Simulation summary

HSE06 run on Br6 Mg1 Mn1 (space group No. 149) finished: direction-averaged hole mass mh (harmonic mean) = 0.889 m0, maximum site-projected spin moment = 3.552 Bohr magnetons
PBEsol run on As3 I2 Na1 O4 (space group No. 38), at 4 GPa finished: direction-averaged hole mass mh (harmonic mean) = 0.540 m0
GLLB-SC run on Cd2 Hg1 S4 Zn1 (space group No. 6), -3% biaxial strain in the (001) plane finished: direction-averaged hole mass mh (harmonic mean) = 0.405 m0
PBEsol+D3(BJ) run on LiMgSeH (space group R-3m) finished: direction-averaged hole mass mh (harmonic mean) = 0.607 m0
MS-B86bl run on chalcopyrite CuAlSe2 (space group No. 122), +3% biaxial strain in the (100) plane, other dimensions held finished: direction-averaged hole mass mh (harmonic mean) = 0.456 m0, strain energy Es = 14.97 meV atom⁻¹, mean in-plane stress σ∥ (positive = tensile) = 3.901 GPa
HSE06+D3(BJ) run on C12H16CdN2S8 (space group No. 12), +0.8% biaxial strain in the (010) plane (remark: doubtful) finished: direction-averaged hole mass mh (harmonic mean) = 2.954 m0
rev-vdW-DF2 run on Cu3TaS3Te (space group R3m), +2% uniaxial strain along [1-100] finished: direction-averaged hole mass mh (harmonic mean) = 0.654 m0
LDA run on Be1 Cd6 Te7 (space group No. 146) finished: direction-averaged hole mass mh (harmonic mean) = 0.152 m0
r2SCAN+D3(BJ) run on C18H14O2Se2 (space group No. 2), -1.5% biaxial strain in the (010) plane (remark: doubtful) finished: direction-averaged hole mass mh (harmonic mean) = 1.232 m0
LDA run on Na2 O4 U1 (space group No. 55), +1.5% shear strain between [010] and [100] finished: direction-averaged hole mass mh (harmonic mean) = 3.508 m0, strain energy Es = 0.283 meV atom⁻¹, shear stress component = 0.450 GPa
LDA run on Bi4 Ir4 S3 Te1 (space group No. 146) finished: direction-averaged hole mass mh (harmonic mean) = 0.333 m0
TASK run on pyrite-type GeN2 (space group Pa-3), -3% uniaxial strain along [111] (remark: doubtful) finished: direction-averaged hole mass mh (harmonic mean) = 0.480 m0
r2SCAN+D3(BJ) run on Zr2SOH2Br2 (space group Pm) finished: direction-averaged hole mass mh (harmonic mean) = 1.028 m0, optical transition energy (median) = 6.004 eV
LDA run on Cd1 S4 Y2 (space group No. 227), on the lattice of Sc2CdS4 finished: direction-averaged hole mass mh (harmonic mean) = 0.412 m0
r2SCAN run on Ag2 Hf1 S2 Se1 (space group No. 12), +1% uniaxial strain along [010] finished: direction-averaged hole mass mh (harmonic mean) = 0.695 m0, strain energy Es = 0.441 meV atom⁻¹, σ_uniaxial (tensile > 0) = 0.648 GPa
vdW-DF-cx run on Ag1 Lu1 Te2 (space group No. 166) finished: direction-averaged hole mass mh (harmonic mean) = 0.220 m0
GLLB-SC run on Pt3 S8 Sn1 (space group No. 12), +2.4% biaxial strain in the (100) plane finished: direction-averaged hole mass mh (harmonic mean) = 0.863 m0
PBEsol run on S1 Se1 Zn2 (space group No. 160), at 4.5 GPa finished: direction-averaged hole mass mh (harmonic mean) = 0.289 m0
vdW-DF3-opt2 run on C3H20N4O10 (space group No. 42), at 3 GPa (remark: doubtful) finished: direction-averaged hole mass mh (harmonic mean) = 5.060 m0
TASK run on Ba1 F1 Sc1 Te2 (space group No. 123) finished: direction-averaged hole mass mh (harmonic mean) = 0.374 m0
GLLB-SC run on Cd3 Hg1 Te8 Zn4 (space group No. 160), +3.6% shear strain between [0001] and [1-100] finished: direction-averaged hole mass mh (harmonic mean) = 0.179 m0
TM run on Hf1 O6 Si1 Sn2 (space group No. 146) finished: direction-averaged hole mass mh (harmonic mean) = 0.470 m0
LDA run on rhombohedral MoS2 finished: direction-averaged hole mass mh (harmonic mean) = 0.660 m0; vs expt.: MoS2 (2H, P63/mmc): hole mass = 0.8 m_e (in the basal plane, 20 K, ARPES)
mBJ run on F4 O2 Rb2 Te1 (space group No. 87) (remark: doubtful) finished: direction-averaged hole mass mh (harmonic mean) = 9.033 m0
r2SCAN run on Li2HgSiSe4 (space group Ama2) (remark: doubtful) finished: direction-averaged hole mass mh (harmonic mean) = 0.687 m0
PBEsol run on As1 B2 P1 (space group No. 160), +2.4% biaxial strain in the (10-10) plane finished: direction-averaged hole mass mh (harmonic mean) = 0.254 m0, strain energy Es = 16.73 meV atom⁻¹, mean in-plane stress σ∥ (positive = tensile) = 8.602 GPa
LDA run on Cd1 La2 S4 (space group No. 227) finished: direction-averaged hole mass mh (harmonic mean) = 0.629 m0
r2SCAN+rVV10 run on C6H3Cl3 (space group No. 15) finished: direction-averaged hole mass mh (harmonic mean) = 1.883 m0
SCAN+rVV10 run on Cd3 Mg1 S3 Se1 (space group No. 69) (remark: doubtful) finished: direction-averaged hole mass mh (harmonic mean) = 0.620 m0
PBEsol run on Al3 Ca3 O14 Sn2 V1 (space group No. 150) (remark: doubtful) finished: direction-averaged hole mass mh (harmonic mean) = 1.685 m0
r2SCAN run on Al2 Te3 (space group No. 109) finished: direction-averaged hole mass mh (harmonic mean) = 0.454 m0
PBEsol run on Ca8 H8 Se1 Te3 (space group No. 12) (remark: doubtful) finished: direction-averaged hole mass mh (harmonic mean) = 0.537 m0